DFT results

We ran revPBE on trigonal HgO [P3<sub>1</sub>21] and found that its G<sub>VRH</sub> is 19.92 GPa, its Hill-averaged Young's modulus is 52.00 GPa, its energy difference ΔE with respect to the zincblende phase is -89.77 meV/atom, its polycrystalline transverse sound velocity is 1.356 km s⁻¹ and its Debye temperature from elastic constants is 176.9 K. When SbFeO2F2 [C2/c] (+2% biaxial strain in the (100) plane, other dimensions held) is calculated with DFT (LDA) (remark: doubtful), the conduction-band effective mass is 6.65 m_0. We ran RPBE on tetragonal NbP [I4<sub>1</sub>md] and found that its compression modulus is 180 GPa. As measured, it has a bulk modulus of 207 GPa (synchrotron XRD in a diamond anvil cell). When tetragonal BaLi<sub>2</sub>RbSe<sub>4</sub> [I4mm] is calculated with DFT (r2SCAN) (remark: doubtful: it includes the strain energy of another functional's geometry), the formation energy is -1.33 eV/atom. We ran DFT (r2SCAN) on Mg3Sb2As2P2 [Cmm2] and found that its volume is 26.7 Å^3/atom. When In3ScO6 [R-3] (R-3 order with 12% unlike pairs) is calculated with DFT-PBE (remark: doubtful: it includes the strain energy of another functional's geometry), the formation energy is -1.97 eV/atom. We ran PET-OMat-S (machine-learned potential) on TaNbC2 [P-6m2] (at 5 GPa, started as P-6m2) and found that its volume is 13.0 Å^3/atom. We ran PW91 on fluorite TiO2 [Fm-3m] and found that its calculated E<sub>g</sub>^dir is 1.806 eV. Experiment gives TiO2 (anatase, I41/amd) a smallest direct gap of 3.5 eV. When willemite-II Si3N4 [I-43d] is calculated with HSE06@PBE, the calculated E<sub>g</sub>^dir is 5.818 eV. In experiments on Si3N4 (γ, spinel, Fd-3m), the band gap is 5.05 eV (direct). We ran SevenNet-0 (machine-learned potential) on hexagonal Ni<sub>2</sub>NBr [P-6m2] (remark: without LO-TO splitting) and found that its ω<sub>max</sub>(Γ) is 351 cm^-1. When trigonal Cd<sub>2</sub>OTe [P3m1] (under 2 GPa pressure) is calculated with PET-OMat-S (machine-learned potential), the volume is 24.4 Å^3/atom. We ran DFT-PBE on monoclinic Pt<sub>4</sub>SiGe<sub>3</sub> [Pm] and found that its mean bond length between the Pt site and its 10 nearest neighbours is 2.758 Å. When rocksalt CdTe (uniaxial strain ∥ [110]: -2.25%, transverse dimensions constant) is calculated with PET-OMat-S (machine-learned potential), the elastic strain energy is 3.054 meV/atom and the axial stress under uniaxial loading (tensile positive) is -1.556 GPa. When hexagonal GaS (biaxially strained by -1.5% in the (0001) plane) is calculated with DFT (LDA), the lowest optical phonon frequency at Γ (imaginary shown as negative) is 14.44 cm^-1. We ran DFT (r2SCAN) on Sb4S3Se3 [Pm] (+1% uniaxial strain along [010], other dimensions held) and found that its calculated E<sub>g</sub>^dir is 1.170 eV. As measured, Sb4S3Se3 (alloy, Pnma) has a band gap of 1.33 eV (nanostructure, optical absorption). We ran Tersoff (force field) on 4H-Ge [P63/mmc] (+1.5% biaxial strain in the (10-10) plane) (remark: without LO-TO splitting) and found that its ω<sub>max</sub>(Γ) is 326 cm^-1. When Ge (Fd-3m) is measured, the highest zone-centre phonon is 300 cm⁻¹ (at room temperature, by Raman spectroscopy, on intrinsic Ge).